DFT-HSE06 gives Cr4N3Si (P63/mmc) (in the Cr4AlN3 lattice) a largest spin moment on one atom of 2.938 μB. HSE06@PBE gives β-quartz O2Si (uniaxially strained by -1.6% along [0001]) a calculated smallest direct gap of 7.798 eV. Measurements on unstrained O2Si (P42/mnm) find an optical gap of 8.75 eV (single crystal, 290 K, optical absorption threshold). DFT-PBEsol gives ordered In0.5Ga0.5P0.5Sb0.5 (P2221) a bulk modulus of 58 GPa. WC predicts that MnMo7 (P4/mmm) has a magnetic moment of 0.15 μB/atom. HSE06+D3(BJ) predicts that HfV2SnS8 (P2/m) (remark: doubtful: the cell isn't fully relaxed) has a density of states within about 0.4 eV of the Fermi level of 0.110 states/eV per atom, a spin polarisation near the Fermi level of 43.71 % and a largest spin moment on one atom of 1.161 μB. GAM gives Ga4NP2As (Pm) a calculated band gap of 0.00 eV. DFT-PBEsol gives As2Ir2O7 (Fd-3m) a reflectance at 589 nm of 19.48 %, an extinction coefficient at 589 nm of 0.897 and a refractive index at 193 nm of 1.919. r2SCAN+D3(BJ) predicts that Al2AuCuSe4 (I-4) (P = 2 GPa) has a calculated smallest direct gap of 1.181 eV. WC predicts that hexagonal La2O3 has a volume of 16.1 Å³/atom. Experiment gives La2O3 (Ia-3) a volume of 18.62 Å³/atom (diffraction). PBEsol+DMFT predicts that Al9CoRuW (R3) has a largest lasting moment of a d shell in the paramagnet of 0.724 μB, a largest instantaneous moment of a d shell of 1.443 μB and a mass enhancement of the quasiparticles of 2.165. HSEsol+SOC gives Zr2Te (Cmcm) a calculated band gap of 0.00 eV. DFT-PBEsol predicts that N2Se2Sr5 (C2/m) ((001) plane strained biaxially by +1.5%) has a hole mass (harmonic mean over directions) of 1.441 m_e, an energy relative to the unstrained cell of 3.467 meV/atom and a mean in-plane stress, positive in tension of 1.454 GPa. PBEsol+U+SOC predicts that CoCrO6Y2 (R-3) (in the La2CoCrO6 lattice) has a magnetic moment of 0.30 μB/atom. DFT (LDA) predicts that Bi2La2SSc4 (Cm) has a density of states within about 0.2 eV of the Fermi level of 1.076 states/eV per atom. DFT-PBEsol predicts that NiW3 (Fm-3m) has a bulk modulus of 289 GPa. AM05 predicts that Cs3NaTe4 (Immm) (remark: doubtful: the gap is so narrow that the bands may be inverted) has a hole mass (harmonic mean over directions) of 0.982 m_e.